According to PET-OMat-S (machine-learned potential), PbSi$_5$C$_6$ in P3m1 has a stiffness matrix element C44 of 107.2 GPa.
At the DFT (PBEsol) level, FeNiSi$_2$ in Pmn2$_1$ (-3% (001) biaxial strain) shows an elastic strain energy of 24.82 meV per atom and a mean in-plane normal stress in the tension-positive convention of -11.66 GPa.
At the DFT (PBEsol) level, FeCo2NiB4 in Amm2 (+2.4% uniaxial strain along [001]) shows a net spin moment of 0.04 μB/atom.
At the DFT-LDA level, an atomically thin sheet of GeBiSbTe4 shows an effective mass of electrons of 0.09 m_e.
According to PET-OMat-S (machine-learned potential), rutile germanium dioxide in P4$_2$/mnm (under 5 GPa) has a stiffness matrix element C44 of 144.5 GPa. In experiments on GeO2 (rutile structure, P42/mnm) at ambient pressure, the C44 is 161.5 GPa (298 K).
At the MACE-MPA-0 (machine-learned potential) level, Y$_2$Ge$_2$O$_5$ in P$\bar{3}$m1 (remark: doubtful: it includes the strain energy of another functional's geometry) shows a heat of formation of -2.26 eV/atom.
At the MACE-MPA-0 (machine-learned potential) level, AuO2 in Fmmm (started as Fmmm (form 1)) (remark: doubtful: it includes the strain energy of another functional's geometry) shows a heat of formation of 0.16 eV/atom.
At the PET-OMat-S (machine-learned potential) level, Cd2As3I in C2/c shows a cell volume per atom of 28.2 Å³/atom. When it is measured, the volume is 26.35 Å³/atom (diffraction).
At the r2SCAN meta-GGA level, lead chloride in Fm$\bar{3}$m (under uniaxial strain of +3% in the [110] direction) shows an elastic strain energy of 2.050 meV per atom and a tension-positive uniaxial stress of 0.822 GPa.
At the PBE+D4 level, NaBiF2Br2 in P4mm (+1% (001) biaxial strain) shows a theoretical electronic band gap of 1.64 eV.
According to PET-MAD-S 1.6 (machine-learned potential), GaAlNSb in R3m (remark: doubtful: it includes the strain energy of another functional's geometry) has a heat of formation of -0.13 eV/atom.
According to DFT (PBEsol), InAl$_2$Sb$_3$ in P3m1 (under uniaxial strain of +0.5% in the [0001] direction) has an a-axis lattice constant of 4.440 Å, a lattice parameter c of 10.93 Å, a density of 4.753 g/cm3, an avg. NN distance r$_{NN}$ of 2.694 Å, a shortest bond length from Sb to its first coordination sphere of 2.665 Å and a d$_{max}$ from Sb to its first coordination shell of 2.821 Å.